DFT results

compound, symmetry, system, functional, remark, result, lab value
NaBe2(BO3)F2, Cc, -, DFT-r2SCAN, -, high-frequency relative permittivity 1.88, -
YCuTe2, P63mc, "temperature: 300, doping: 20", a constant relaxation time in r²SCAN with spin-orbit coupling, -, "n-type Seebeck coefficient S (CRTA, n = 10²⁰ cm⁻³, T = 300 K) -179 uV/K; p-type Seebeck coefficient S (CRTA, p = 10²⁰ cm⁻³, T = 300 K) 75 uV/K", -
trigonal HgAsO₃, "P-31m, no. 162", -, r²SCAN+rVV10, -, cell volume per atom 16 Å³ per atom, -
orthorhombic Tl₂Ba₃I₈, "Pnma, no. 62", -, r²SCAN+rVV10, -, E_f -1.7 eV/atom, -
SrZrSe2, P4/mmm, "wavelength: 633, thickness: 10", DFT-PBEsol, -, minimum plasma energy over polarizations 5.07 eV; second-highest principal plasma energy divided by the highest 0.94; energy width ΔE of the transparent range above the lowest plasmon resonance 0.00 eV; optical reflectivity at a wavelength of 633 nm 35 %; Q_LSP (−ε′/ε″) at 633 nm 0.42; L* value 44, -
cubic La₆YTh, "Fm-3m, no. 225", -, DFT-PBEsol, -, ωln 7.4 meV; London penetration depth λL in the clean limit 90 nm; ξ0 (clean limit) 11 nm; relative spread of the superconducting gap Δk across the Fermi surface 15 %; product λ⟨ω²⟩ of EPC constant and mean square phonon frequency 108 meV², -
rhombohedral Ba₂PI, "R-3m, no. 166", -, r²SCAN+rVV10, -, volumetric mass density 4.50 g/cm^3; signed distance to the hull of all other phases (positive above) -84 meV per atom; cohesive energy Ec 4.07 eV/atom, density = 4.48 g/cm³ (anti-α-NaFeO2 type)
cubic RhPSe, "P2₁3, no. 198", -, DFT-r2SCAN, -, εs 21, -
tetragonal CsHgNbTe₄, "I-4, no. 82", -, "r²SCAN, of the electrons alone, at long wavelengths", -, optical refractive index 2.624; linear birefringence 0.260, -
alpha-ZnP₂O₆, -, temperature: 300, DFT-r2SCAN, -, "maximum directional lattice thermal conductivity at 300 K from the Boltzmann transport equation with r2SCAN 7.31 W/(m K); isotopically pure average lattice thermal conductivity at 300 K (r2SCAN, BTE) 4.12 W/(m K); four-phonon contribution to the total scattering rate of heat-carrying phonons at 300 K (BTE, r2SCAN) 17 %; phonon MFP at 50% of cumulative κL at 300 K from the Boltzmann transport equation with r2SCAN 6.9 nm", -
trigonal InSnPS, "P3m1, no. 156", -, "r²SCAN+rVV10, averaged at 300 K", -, direction-averaged hole mass 0.37 m₀, -
hexagonal KZnAs, "P-6m2, no. 187", "temperature: 300, grain: 50", DFT-r2SCAN, -, "maximum directional lattice thermal conductivity at 300 K from the Boltzmann transport equation with r2SCAN 5.31 W/(m K); isotopically pure average lattice thermal conductivity at 300 K (r2SCAN, BTE) 4.10 W/(m K); four-phonon contribution to the total scattering rate of heat-carrying phonons at 300 K (BTE, r2SCAN) 15 %; phonon MFP at 50% of cumulative κL at 300 K from the Boltzmann transport equation with r2SCAN 23.6 nm; κL/κL,bulk for a grain size of 50 nm (r2SCAN, 300 K) 62 %", -
BaBeB2O5, C2, -, DFT-r2SCAN, -, high-frequency relative permittivity 2.83, -
trigonal Cu₂AgAu₇AlO₂, "P3m1, no. 156", -, r²SCAN+rVV10, -, cell volume per atom 15 Å³ per atom, -
rhombohedral RbPb₂IO₆, "R3, no. 146", -, r²SCAN+rVV10, -, εs 30, -
tetragonal KLiTe, "P4/nmm, no. 129", -, r²SCAN with spin-orbit coupling, -, valence-band-edge valley splitting calculated with r²SCAN 0.000 meV, -
rhombohedral AcRhF₆, "R-3, no. 148", temperature: 300, DFT-r2SCAN, -, "maximum directional lattice thermal conductivity at 300 K from the Boltzmann transport equation with r2SCAN 4.12 W/(m K); smallest principal value of the lattice thermal conductivity tensor at 300 K calculated with the r²SCAN functional 2.90 W/(m K); κph anisotropy (most conductive over least conductive direction) at T = 300 K in r2SCAN 1.4; isotopically pure average lattice thermal conductivity at 300 K (r2SCAN, BTE) 3.30 W/(m K); mean relative phonon linewidth at 300 K (r2SCAN) 2.3 %; off-diagonal share of the lattice thermal conductivity at 300 K from r2SCAN Boltzmann transport 8 %", -
ZnC2H6, Pnnm, -, r²SCAN+rVV10, -, E_f -0.1 eV/atom, -
orthorhombic MoPt, "Pmma, no. 51", -, DFT-r2SCAN, -, E_f -0.3 eV/atom, -
Li2PbSn2, Cmmm, compare: mixture, DFT-PBEsol, -, GGA-PBEsol bandgap Eg 0.00 eV, -
cubic Y₄P₃, "Pm-3m, no. 221", -, DFT-r2SCAN, -, net magnetic moment μ 0.0 μB per atom, -
PbSb2O6, P-31m, -, DD-r²SCANH with spin-orbit coupling, -, computed bandgap 4.1 eV, "optical gap = 3.54 eV (taking the edge as indirect, at an unstated temperature, by diffuse reflectance, on a powder)"
tetragonal HfZrCu, "I4mm, no. 107", -, DFT-r2SCAN, -, net magnetic moment μ 0.0 μB per atom, -
hexagonal HfAuZn, "P6₃/mmc, no. 194", -, DFT-r2SCAN, -, net magnetic moment μ 0.0 μB per atom, -
orthorhombic NaAuTe, "Pmma, no. 51", -, DFT-r2SCAN, without LO-TO splitting, highest Γ-point phonon frequency 194 cm^-1, -
orthorhombic CuZn₃, "Pmm2, no. 25", -, DFT-r2SCAN, -, cell volume per atom 13 Å³ per atom, -
orthorhombic KLi₂CuF₅, "Amm2, no. 38", -, DFT-r2SCAN, -, site magnetic moment (max.) 0.71 μB; magnetization 0.00 T; energy of the lowest non-ferromagnetic order relative to the ferromagnetic state -78 meV per magnetic atom, -
monoclinic GeTaN₃, "Cc, no. 9", "temperature: 300, grain: 50", DFT-r2SCAN, -, "four-phonon contribution to the total scattering rate of heat-carrying phonons at 300 K (BTE, r2SCAN) 7 %; phonon MFP at 50% of cumulative κL at 300 K from the Boltzmann transport equation with r2SCAN 16.4 nm; κL/κL,bulk for a grain size of 50 nm (r2SCAN, 300 K) 65 %", -
SrPbS2, R-3m, -, DFT-r2SCAN, -, computed bandgap 2.2 eV, -
rhombohedral LiNiMn₂O₆, "R3, no. 146", -, r²SCAN+U, -, site magnetic moment (max.) 2.54 μB; magnetization 0.00 T; energy of the lowest non-ferromagnetic order relative to the ferromagnetic state -3 meV per magnetic atom, -
monoclinic CaGa₂SiO₆, "C2, no. 5", -, DFT-r2SCAN, -, E_f -2.7 eV/atom, -
ZnIn2Se4, I-4, -, DD-r²SCANH with spin-orbit coupling, -, computed bandgap 2.1 eV, "band gap = 1.82 eV (defect chalcopyrite, photoelectric)"